Simulation summary

1. SnTe [Pnma, orthorhombic], nanosheet, 1-layer: hybrid DFT (HSE06) computed Eg 1.10 eV; vs experimental value: SnTe (ferroelectric distorted rock salt, 1 unit cell thick, Fm-3m): band gap 1.5 eV (few layers, film, 0.63 nm, (001) face, 4.7 K, scanning tunneling spectroscopy)
2. Ba3PbO4 [Amm2, orthorhombic]: DSH computed Eg 3.40 eV
3. LiInSe2 [R-3m, rhombohedral]: HISS computed Eg 1.91 eV; vs experimental value: LiInSe2 (orthorhombic, Pna21): band gap 2.86 eV (direct)
4. Fe11Si [Cmmm, orthorhombic]: PBEsol+DMFT computed Eg 0.00 eV
5. InGa4As3Sb2 [R3m], (11-20) surface, 8.4 Å film: hybrid DFT (HSE06) computed Eg 1.43 eV
6. Mn2Fe [C2/m, monoclinic], (001) face, 11.2 Å thin film: hybrid DFT (HSE06) computed Eg 0.00 eV
7. Sr4SbAsBr2 [P21/m, monoclinic]: r²SCAN+D4 computed Eg 1.37 eV
8. CaLaYAg [P4mm, tetragonal]: DFT-PBEsol computed Eg 0.00 eV
9. VNiGa [P-6m2, hexagonal], (11-20) face, 6.1 Å thin film: hybrid DFT (HSE06) computed Eg 0.00 eV
10. Sr4Mg3Al [P4/mmm, tetragonal], (110) face, 8.6 Å thin film: hybrid DFT (HSE06) computed Eg 0.00 eV
11. Ca6Mg2O [Fm-3m, cubic], (111) face, 17.5 Å thin film: HISS computed Eg 0.00 eV
12. alpha-cristobalite GeO2, (100) face, 12.5 Å thin film: DFT (LDA) computed Eg 3.07 eV; vs experimental value: bulk GeO2 (rutile, P42/mnm): band gap 4.6 eV
13. SnGeSSe [P21/m, monoclinic], nanosheet, layer count 2: DFT (LDA) computed Eg 0.86 eV
14. trirutile Ta2VO6: sX-LDA (remark: not the ground state) computed Eg 1.58 eV
15. Ba2GeO4 [I4/mmm, tetragonal], (001) face, 6.5 Å thin film: DFT-PBEsol computed Eg 2.09 eV
16. HfIr2Ga [Fmmm]: hybrid DFT (HSE06) computed Eg 0.00 eV
17. MoNi2Si2 [P4/mbm, tetragonal]: DFT (LDA) computed Eg 0.00 eV
18. MgYNiCu [F-43m, cubic], (110) face, 4.6 Å thin film: hybrid DFT (HSE06) computed Eg 0.00 eV
19. La2PAs [R-3m, rhombohedral], (11-20) face, 8.5 Å thin film: HSEsol computed Eg 0.61 eV
20. Sr2MgS3 [P-3m1, trigonal], (10-10) face, 7.0 Å thin film: DFT (r2SCAN) computed Eg 2.56 eV
21. La2S3 [R-3c]: hybrid DFT (HSE06) computed Eg 3.63 eV; vs experimental value: La2S3 (phase not stated): band gap 2.7 eV
22. NiSn3 [P63/m, hexagonal]: PBEsol+DMFT computed Eg 0.00 eV
23. Y6NiGe2 [P-62m]: PBEsol+DMFT computed Eg 0.00 eV
24. InGa4AlAs6 [P3, trigonal]: hybrid DFT (HSE06) computed Eg 1.18 eV